- rhombohedral GeI2 (R-3m), 2D sheet, layer number N = 1: PBE0@PBE calculated lowest direct band-gap energy E_dir 3.983 eV [experiment: bulk GeI2 (P-3m1): band gap = 2.59 eV (optical measurement)]
- B3 MgTe, Sb_Mg, 12.5% Sb doping: HSE06+D3(BJ) calculated widest band gap in the vicinity of the Fermi level 1.166 eV, calculated electronic gap between occupied and empty levels 0.000 eV [experiment: undoped MgTe (zincblende, F-43m): band gap = 3.4 eV (direct, low temperature)]
- monoclinic Se (C2): PBE+D3(BJ) cell volume per atom 24.4 Å³ per atom [experiment: Se (P21/c): volume = 30.13 Å³/atom (diffraction)]
- open-framework Si (Si24) (Cmcm): GFN1-xTB (tight binding) calculated widest band gap in the vicinity of the Fermi level 0.474 eV, calculated electronic gap between occupied and empty levels 0.474 eV [experiment: band gap = 1.29 eV (powder, optical absorption edge)]